Eu2Au6Al3 (R-3c): calculated and measured properties

Lattice constant a
- calculated, PBE+U: 8.522 Å
- experiment: 8.38 Å (single crystal, powder and single-crystal X-ray diffraction)

Lattice constant c
- calculated, PBE+U: 21.95 Å
- experiment: 21.771 Å (single crystal, powder and single-crystal X-ray diffraction)